Computed values

| Compound | Symmetry | Case | Theory | Remark | Result | observed |
|---|---|---|---|---|---|---|
| MnFeGe | Pmmn | at 2 GPa | DFT (LDA) | - | calculated band gap 0.0 eV | - |
| Lu6TeO12 | R-3 | - | MS2 | doubtful: it includes the strain energy of another functional's geometry | enthalpy of formation -3.3 eV atom⁻¹ | - |
| CsRb3Pb2Sn2 | Pm | - | PET-OMAD-S (machine-learned potential) | - | K0 13 GPa | - |
| Hf4InAl | Cmmm | - | hybrid DFT (HSE06) | - | calculated band gap 0.0 eV | - |
| CaAuGa | Pnma | - | DFT (r2SCAN) | - | V/N 21 Å³ per atom | volume = 21.31 Å³/atom (diffraction) |
| HgInTeI | P3m1 | (0001) biaxial strain, ε = -1.6% | SCAN | - | average electron effective mass 0.14 mₑ | - |
| Ca4HfZr3S12 | Pm | - | B1WC | - | calculated direct band gap 1.555 eV | - |
| Sr2Pd4As3Sb | P-4m2 | - | r2SCAN+SOC | - | enthalpy of formation -0.8 eV atom⁻¹ | - |
| TiSn2Se6 | R-3 | - | HSE06+D3(BJ) | doubtful | calculated band gap 0.3 eV | - |
| In5AlP4As2 | P3m1 | - | hybrid DFT (HSE06) | - | V/N 26 Å³ per atom | - |
| TaAlRu | Pmma | - | DFT (r2SCAN) | - | enthalpy of formation -0.3 eV atom⁻¹ | - |
| Y3Ni2AuAl3 | P-62m | - | OFR2 | - | DOS near EF (about ±0.2 eV) 0.738 states/eV per atom | - |
| Mn3Co | I4/mmm | - | DFT (PBEsol) | - | unit-cell parameter a 3.443 Å; lattice parameter c 13.73 Å; density 9.133 g/cm^3; mean nearest-neighbor separation 2.427 Å | - |
| Au4Si | I-42m | - | DFT (r2SCAN) | doubtful | lattice parameter c 5.539 Å | - |
| Hf3W | Immm | - | DFT (r2SCAN) | - | calculated band gap 0.0 eV | - |
| Fe2Pt7 | P-31m | - | DFT (LDA) | - | calculated band gap 0.0 eV | - |